DFT results

InGaSSe [P3m1], +2.4% biaxial strain in the (0001) plane by HSE06@PBE => theoretical E_gap 0.47 eV
Hf7V [P-6m2], +2% biaxial strain in the (0001) plane, other dimensions held by DFT (PBEsol) (remark: doubtful: the average over energy may be far from the value at the Fermi level itself, and can even change the other way) => mean density of states in a window of roughly ±0.2 eV centred on E_F 1.236 states/eV per atom
CaAgPO4 [Cmcm, orthorhombic] by MACE-MPA-0+D3(BJ) (machine-learned potential) => Hill shear modulus 39.33 GPa, polycrystalline Young's modulus (Hill) 104.0 GPa, Voigt-Reuss-Hill Poisson ratio ν_VRH 0.321, longitudinal sound velocity v_l (polycrystalline) 5.807 km s⁻¹, polycrystalline transverse sound velocity 2.979 km s⁻¹, θ_D^el 422.5 K
TaNb2C3 [Immm, orthorhombic], -2.4% (100) biaxial strain by MACE-MPA-0 (machine-learned potential) => atomic volume 11.0 Å^3/atom
PbGe4Se3Te2 [R3m, rhombohedral], under biaxial strain of +2.4% in the (0001) plane, other dimensions fixed by SevenNet-0 (machine-learned potential) => strain energy 9.507 meV per atom, mean biaxial stress (tension positive) 2.199 GPa
TiLi [P4/nmm, tetragonal] by WC => atomic volume 17.8 Å^3/atom
Sc2GaAlO6 [P-6m2] by DFT (PBEsol) => theoretical E_gap 3.23 eV
TaNbMo2Co8 [P3m1, trigonal], +2% [1-100] uniaxial strain by r2SCAN meta-GGA (remark: doubtful) => strain energy 3.281 meV per atom, σ (uniaxial, tension positive) 4.021 GPa
MgCdZnO3 [P3m1, trigonal], -2% (0001) biaxial strain by DFT (PBE) => m_e* 0.21 m₀
h-BN by DFT-LDA => atomic volume 8.5 Å^3/atom; vs experiment: volume 9.04 Å³/atom (diffraction)
TaW3Si8 [Pmmm, orthorhombic], under biaxial strain of +3% in the (001) plane, other dimensions fixed by DFT (PBE) => mean density of states in a window of roughly ±0.4 eV centred on E_F 0.228 states/eV per atom, strain energy 36.23 meV per atom, mean biaxial stress (tension positive) 12.96 GPa
4H-Ge, +1.2% (0001) biaxial strain by GFN1-xTB (tight binding) => lowest optical phonon frequency at Γ (imaginary shown as negative) 41.71 cm-1
Ca3FeN3 [P63/m], -0.5% biaxial strain in the (0001) plane by AM05 => mean density of states in a window of roughly ±0.4 eV centred on E_F 0.331 states/eV per atom, largest local magnetic moment (spin contribution) 1.723 μB
PtAl4 [I4/m, tetragonal] by DFT (PBEsol) => ΔH_f -0.38 eV per atom
hexagonal YAlO3 by r2SCAN meta-GGA => m_e* 0.41 m₀
In3NP2 [Immm, orthorhombic] by SevenNet-l3i5 (machine-learned potential) => atomic volume 18.6 Å^3/atom